tetragonal Pt<sub>3</sub>Ag<sub>5</sub> (space group P4/mmm); hybrid DFT (HSE06) (remark: doubtful: it includes the strain energy of another functional's geometry); ΔE<sub>f</sub> -0.01 eV/atom
hexagonal ReSeTe (space group P6<sub>3</sub>mc); r²SCAN+D3(BJ); V/N 23.4 Å^3/atom
orthorhombic BaSr<sub>3</sub>O<sub>8</sub> (space group Fmmm), uniaxial [001] strain of -1%; vdW-DF3-opt1; calculated E<sub>g</sub>^dir 2.084 eV
hexagonal CsGeBi (space group P6<sub>3</sub>mc); GAM; ΔE<sub>f</sub> -0.11 eV/atom
tetragonal BeCd<sub>3</sub>Te<sub>4</sub> (space group I-42m), +3.38% shear deformation between [100] and [001]; PET-MAD-S 1.6 (machine-learned potential); E<sub>strained</sub> − E<sub>unstrained</sub> 2.536 meV/atom; σ<sub>shear</sub> 0.787 GPa
α-Bi2SeO5 (space group Aem2), +3.6% shear strain between [001] and [100]; MACE-MPA-0+D3(BJ) (machine-learned potential); E<sub>strained</sub> − E<sub>unstrained</sub> 1.830 meV/atom; σ<sub>shear</sub> 1.011 GPa
Sr2PtCd3Ga4 (space group P-4m2); DFT-PBEsol; V/N 22.1 Å^3/atom
monoclinic Zr<sub>2</sub>TaS<sub>5</sub>Te (space group Cm), +1% (001) biaxial strain, out-of-plane dimension fixed; vdW-DF2; near-Fermi-level density of states (DOS, window half-width ≈ 0.2 eV) 0.436 states/eV per atom
tetragonal TiZr<sub>3</sub>O<sub>8</sub> (space group P-4m2); hybrid DFT (HSE06); calculated E<sub>g</sub>^dir 3.877 eV
monoclinic C<sub>7</sub>H<sub>7</sub>NO<sub>2</sub>S<sub>4</sub> (space group P2<sub>1</sub>/c); PBEsol+D3(BJ); orientationally averaged effective hole mass (harmonic average) 4.638 m₀
triclinic C<sub>6</sub>H<sub>7</sub>FO<sub>3</sub> (space group P1); PET-OMat-S+D3(BJ) (machine-learned potential); V/N 8.4 Å^3/atom [experiment: volume = 8.39 Å³/atom (150 K, diffraction)]
orthorhombic PbVS<sub>3</sub> (space group Cmc2<sub>1</sub>); WC; largest local magnetic moment (spin contribution) 0.879 μ_B